Computed values

rock-salt SrSe in Fm-3m, -3.6% biaxial strain in the (001) plane, other dimensions held by HSE06 => calculated bandgap energy 2.81 eV; vs observed: unstrained SrSe (NaCl type, Fm-3m): band gap 3.81 eV (single crystal, 2 K, indirect, X conduction band to Gamma valence band)
Ag₂Ga₃ in No. 164 by PBEsol => lowest Γ-point phonon frequency excluding acoustic modes (imaginary reported as negative) 53.10 1/cm
cubic HgF₂ by optB88-vdW => directionally averaged hole effective mass (harmonic mean) 2.695 m_e
Hf₂Ir in No. 140 by PBEsol => DOS within ~0.4 eV of E_F 0.958 states/eV per atom
YZnPb in No. 216 by LAK (remark: doubtful: it includes the strain energy of another functional's geometry) => heat of formation -0.17 eV per atom
hcp Zn, -2.4% (0001) biaxial strain by PBEsol => product of resistivity and electron mean free path along the c direction 8.204 10⁻¹⁶ Ω m², direction-averaged in-plane stress σ_ip (positive for tension) -0.034 GPa
B1 RbF, under 2 GPa pressure by LDA => conduction-band effective mass 0.45 m_e
B₃N₂As in No. 119, +1.6% (001) biaxial strain by PBEsol => arithmetic mean of the Voigt and Reuss shear moduli 212.2 GPa, Young's modulus (Voigt–Reuss–Hill average) 488.2 GPa, elastic tensor component C11 510.2 GPa, elastic tensor component C12 52.76 GPa, elastic tensor component C13 122.6 GPa
LiMg in No. 123, SL with (m, n) = (1, 1) by LDA (VWN) => DOS within ~0.4 eV of E_F 0.413 states/eV per atom, direction-averaged ω_p 6.977 eV, Drude ħω_p (ab-plane component) 6.958 eV, Drude plasma frequency for light polarized along c 7.016 eV, directionally averaged resistivity–mean free path product 9.821 10⁻¹⁶ Ω m², basal-plane resistivity scaling figure of merit (ρ_0λ) 9.903 10⁻¹⁶ Ω m²
rock-salt SrTe in Fm-3m, -1.2% biaxial strain in the (110) plane by GW (G₀W₀@PBE) => calculated direct gap E_g,dir 3.450 eV; vs observed: unstrained SrTe (Fm-3m): smallest direct gap 3.6 eV (optical spectroscopy)
L12 ScPt₃ by PBEsol => e-ph coupling constant 0.292, electron mean free path λ (300 K) 9.187 nm
AlSb in F-43m, -3% uniaxial strain along [110] by GW (G₀W₀@PBE) => calculated direct gap E_g,dir 2.207 eV; vs observed: unstrained AlSb (F-43m): smallest direct gap 2.22 eV